Computed values

formula	symmetry	theory	remark	result	expt.
P4N4Br8	P42/n	HSE06 hybrid DFT	-	computed least direct gap 4.45 eV; computed band gap with spin-orbit coupling 4.39 eV	-
Ag2AsPS4	P1, No. 1	r2SCAN+rVV10	-	elastic constant (C24) 4.7 GPa; elastic constant (C25) 2.3 GPa; elastic constant (C26) -4.0 GPa; elastic constant (C34) -0.6 GPa; elastic constant (C35) -0.7 GPa; elastic constant (C36) -5.3 GPa	-
Cu2Pd3Y3	Cmcm, No. 63	r2SCAN meta-GGA	-	interband ε2 (0.5 eV) 76; interband ε2 (0.75 eV) 45; interband ε2 (1 eV) 35; interband ε2 (1.25 eV) 31; interband ε2 (1.5 eV) 23; interband ε2 (2 eV) 14	-
SrNi4C2	Cmmm	r2SCAN meta-GGA	-	elastic constant (C44) 46.8 GPa; elastic constant (C55) 81.3 GPa; elastic constant (C66) 47.6 GPa	-
ZnHfGe2	P4/nmm, No. 129	r2SCAN meta-GGA	-	reflectance (450 nm) 51 %; reflectance (550 nm) 53 %; reflectance (633 nm) 57 %; reflectance (650 nm) 57 %	-
Pd5Ba	P6/mmm, No. 191	r2SCAN meta-GGA	-	mean Bader basin volume (Ba) 23.6 Å³; mean Bader basin volume (Pd) 18.5 Å³	-
Y2RhGa3	Cm	r2SCAN meta-GGA	-	permittivity at 633 nm (ε1) -2.1; permittivity at 633 nm (ε2) 18	-
Pt2YSr	Pmn21, No. 31	r2SCAN meta-GGA	-	elastic constant (C44) 29.5 GPa; elastic constant (C55) 42.1 GPa; elastic constant (C66) 38.6 GPa	-
SrRuO3	I4/mcm	r2SCAN meta-GGA	-	site moments (Ru) 1.12 μB	SrRuO3 (Pnma): ordered moment 1.4 μB (for Ru, at a low temperature, by neutron diffraction, on a powder)
Zn3Mn3(AsO4)4	P21/c	r2SCAN+U	-	electron mass (normal to the ab plane) 0.38 m_e; electron mass (along b) 0.39 m_e; electron mass (along a) 0.39 m_e	-
MnBiFrCl6	P312, No. 149	r2SCAN+U+rVV10 shifted to the HSE06 gap	-	onset of direct absorption at 1 per μm 4.84 eV; computed onset above band gap 0.08 eV; onset of direct absorption at 10 per μm 5.27 eV; direct absorption at 589 nm 0.00 per μm; efficiency of an ideal solar cell 0.5 μm thick by direct absorption 0.0 %	-
Ag4Mg7Sr3	C2/m, No. 12	r2SCAN meta-GGA	-	nearest neighbours (Mg–Ag) 2.80 Å; nearest neighbours (Sr–Ag) 3.31 Å	-
Ta2Rh2InSb	I-42d	r2SCAN meta-GGA	-	quadrupole coupling size (Sb) 16.8 MHz; highest NQR line (Sb) 5.03 MHz	-
Sn2Eu5As6	Pbam, No. 55	r2SCAN+rVV10	-	states at the Fermi level 0.22 per eV per atom	-
RhBiS	P213, No. 198	r2SCAN shifted to the HSE06 gap	-	direct absorption at 589 nm 53 per μm; efficiency of an ideal solar cell 0.5 μm thick by direct absorption 21.1 %	-
Zn12Mg5La2	R-3m, No. 166	r2SCAN meta-GGA	-	interband ε2 (3 eV) 13; interband ε2 (5 eV) 4.2	-
ZnPtMg2Sr	I4mm, No. 107	r2SCAN meta-GGA	metallic, and in good metals electrons carry most of the heat	electronic thermal conductivity by Wiedemann Franz at 300 K 52 W/(m K); bulk over shear modulus 2.24; longitudinal sound speed 3.76 km/s; transverse sound speed 1.99 km/s; mean sound speed 2.22 km/s; Debye temperature 233 K; minimum lattice thermal conductivity 0.53 W/(m K)	-
TeS2	R-3m	HSE06 hybrid DFT	-	computed band gap 0.78 eV	-
La2IrAgIn	P21/m	r2SCAN meta-GGA	-	interband ε2 (0.5 eV) 73; interband ε2 (0.75 eV) 50; interband ε2 (1 eV) 38; interband ε2 (1.25 eV) 28; interband ε2 (1.5 eV) 21; interband ε2 (2 eV) 16	-
OsMgLaO6	P312, No. 149	r2SCAN meta-GGA	-	net magnetic moment 0.11 μB/atom	-
Cr2VB4	Immm, No. 71	r2SCAN meta-GGA	metallic, and in good metals electrons carry most of the heat	bulk over shear modulus 1.01; longitudinal sound speed 9.51 km/s; transverse sound speed 6.21 km/s; mean sound speed 6.81 km/s; Debye temperature 1007 K; minimum lattice thermal conductivity 3.0 W/(m K)	-
C14H14CuN4O8	P-1, No. 2	r2SCAN+rVV10	-	formation energy -0.42 eV/atom	-
PdMg3Sr	P21/m, No. 11	r2SCAN meta-GGA	-	volume 24.9 Å³/atom	-
Ti2Pt2Au	P4/mbm	r2SCAN meta-GGA	-	reflectance (450 nm) 45 %; reflectance (550 nm) 54 %; reflectance (633 nm) 55 %; reflectance (650 nm) 55 %	-
Gd2O5C	Cmcm, No. 63	r2SCAN meta-GGA	-	shear modulus 53.8 GPa; Young's modulus 142 GPa; Poisson ratio 0.32; density 6.67 g/cm³; hydrostatic bulk modulus 132 GPa; universal anisotropy index 0.79	-
ErAl2	Fd-3m	r2SCAN meta-GGA	-	unscreened plasma energy of free electrons 3.94 eV; lowest plasmon 14.96 eV; sunlight absorbed by an opaque piece 40 %; daylight through a 10 nm film 13 %; mean interband ε2 from 800 to 2500 nm 32	-
ZnCuRhTi	I-4m2, No. 119	r2SCAN meta-GGA	-	mean Bader basin volume (Ti) 9.7 Å³; mean Bader basin volume (Rh) 18.6 Å³; mean Bader basin volume (Cu) 13.2 Å³; mean Bader basin volume (Zn) 12.6 Å³	-
VSe4At	C2/c, No. 15	HSE06 hybrid DFT	-	computed band gap 0.00 eV	-
W3Sc2O12	P2/c, No. 13	r2SCAN meta-GGA	-	mean Bader basin volume (Sc) 8.6 Å³; mean Bader basin volume (W) 8.9 Å³; mean Bader basin volume (O) 13.4 Å³	-
C18H15NO6	P-1	r2SCAN+rVV10	-	electron density of states mass 6.5 m_e; effective density of conduction states at 300 K 4.1e+20 per cm³; distance to the next conduction band 0.02 eV; hole mass 43 m_e; hole density of states mass 15 m_e; effective density of valence states at 300 K 1.4e+21 per cm³	-
CeAg2LiCl8	P2/m, No. 10	r2SCAN+rVV10	-	volume 24.5 Å³/atom	-
Ir5MgSc6	Immm, No. 71	r2SCAN meta-GGA	-	states at the Fermi level per eV per atom of its element (Sc 3d) 0.30; states at the Fermi level per eV per atom of its element (Ir 5d) 0.15	-